{"formula": "paraelectric lithium niobate", "case": "(0001) in-plane biaxial strain of -3%", "xc": "rev-vdW-DF2", "volume [Å³/atom]": 10.5, "measured": "unstrained LiNbO3 (R-3c): volume 10.29 Å³/atom (diffraction)"}
{"formula": "Cu2InAlO4", "sg": "C2/m", "case": "ε = +1.6% along [010], all other strain components zero", "xc": "DFT (LDA)", "mean electron mass [m_e]": 0.53}